Simulation summary

Crystal & Space group & Case & Theory & Remark & Result & experiment \\
\hline
H3PO4 & Cm & at 4 GPa & r2SCAN+D4 & - & conduction-band effective mass 0.48 m0 & - \\
C$_5$H$_{12}$N$_2$S & P2$_1$/c, monoclinic & pressurized to 2 GPa & rVV10 & doubtful: the cell isn't fully relaxed & atomic volume 8 Å³/atom & C5H12N2S (P21/c) at ambient pressure: volume = 9.82 Å³/atom (293 K, diffraction) \\
C13H12N2O2 & P-1 & at 3 GPa & rVV10 & - & lattice parameter a 6.029 Å; unit-cell edge length b 8.068 Å; cell length c 10.62 Å; mass density 1.659 g/cm³; average distance from each atom to its closest neighbor 1.156 Å; min. H–1NN distance 1.085 Å & C13H12N2O2 (P-1): a = 6.737, b = 9.515, c = 10.495 Å (single crystal, 298 K, single-crystal X-ray diffraction, on the paper's own axes) \\
VWO2 & R-3m & - & PBEsol & - & mass density 10.57 g/cm³; average distance from each atom to its closest neighbor 2.011 Å; lattice parameter a 2.711 Å; cell length c 19.75 Å; average distance from the W site to its 2 nearest neighbors 2.049 Å & - \\
Mn$_4$WTi$_5$ & P4/mmm, tetragonal & - & MACE-MPA-0 (machine-learned potential) & without LO-TO splitting & highest optical phonon frequency at Γ 268 cm⁻¹ & - \\
TiMn2In & P4/mmm & - & MACE-MPA-0 (machine-learned potential) & without LO-TO splitting & highest optical phonon frequency at Γ 230 cm⁻¹ & - \\
Fe2Au6Cu & C2/m & - & WC & - & average DOS within approximately ±0.2 eV of the Fermi level 0.801 states/eV per atom; spin polarisation near the Fermi level -65.14 %; largest on-site spin moment 3.079 μ_B & - \\
Ag3InSe2 & R32 & on the lattice of Ag3AuSe2 & PBEsol & - & average DOS within approximately ±0.2 eV of the Fermi level 0.604 states/eV per atom & - \\
RbCl$_2$ & I4/mmm, tetragonal & under biaxial strain of -1.5% in the (110) plane & BEEF-vdW & - & direction-averaged hole mass m$_h$ (harmonic mean) 2.135 m0 & - \\
HgBaAsF & P4/nmm, tetragonal & pressurized to 1.5 GPa & WC & - & atomic volume 21 Å³/atom & - \\
Ta$_3$NaRb$_2$O$_9$ & P$\bar{3}$m1, trigonal & - & PBEsol & doubtful & direction-averaged hole mass m$_h$ (harmonic mean) 1.471 m0 & - \\
NiCoRuTa & Pmmm, orthorhombic & - & MACE-MPA-0 (machine-learned potential) & without LO-TO splitting & highest optical phonon frequency at Γ 222 cm⁻¹ & - \\
MgCu2O3 & Pmmn & - & optPBE-vdW & doubtful: the average over energy may be far from the value at the Fermi level itself, and can even change the other way & average DOS within approximately ±0.4 eV of the Fermi level 0.387 states/eV per atom & - \\
TlSbTe2 & R-3m & - & HSE06 & - & theoretical minimum direct energy gap 0.418 eV & - \\
GaV$_3$O$_8$ & Cm, monoclinic & ferromagnetic & r²SCAN & - & largest on-site spin moment 0.989 μ_B & - \\
Cd$_7$S$_2$Se$_2$Te$_3$ & R3m, rhombohedral & - & PET-OMat-S+D3(BJ) (machine-learned potential) & - & isotropic shear modulus μ (Hill approximation) 13.30 GPa; Hill-averaged Young's modulus 36.43 GPa; C$_{11}$ 68.52 GPa; C$_{12}$ 35.85 GPa; C$_{13}$ 33.43 GPa; C$_{33}$ 75.19 GPa & - \\
TaOBr$_2$I & C2/m, monoclinic & - & MACE-MPA-0+D3(BJ) (machine-learned potential) & - & frequency of the lowest Γ-point optical mode (negative values denote imaginary frequencies) 32.12 cm⁻¹ & - \\
IrCo$_3$Ta$_2$ & R$\bar{3}$m, rhombohedral & - & MS-B86bl & doubtful & ΔE$_f$ -0.3 eV/atom & - \\
ScIrAl & P-62m & - & PBEsol & - & atomic volume 17 Å³/atom & - \\
CdHg2ZnTe4 & R3m & on the lattice of MgHg2ZnTe4 & HSE06 & - & theoretical E$_g$ 0.7 eV & - \\
ZrAg$_2$MgSe$_4$ & I$\bar{4}$, tetragonal & - & HSE06 & - & ΔE$_f$ -0.9 eV/atom & - \\
L12 Ir$_3$Zr & - & - & PBEsol & - & lattice parameter a 3.935 Å; mass density 18.20 g/cm³; average distance from each atom to its closest neighbor 2.782 Å & a = 3.943 Å (diffraction) \\
Ag6HgGa & P4/mmm & - & r²SCAN & - & atomic volume 18 Å³/atom & - \\
Bi$_2$Sb$_2$Te$_3$ & R$\bar{3}$m, rhombohedral & - & HSE06 & doubtful: it includes the strain energy of another functional's geometry & ΔE$_f$ -0.1 eV/atom & - \\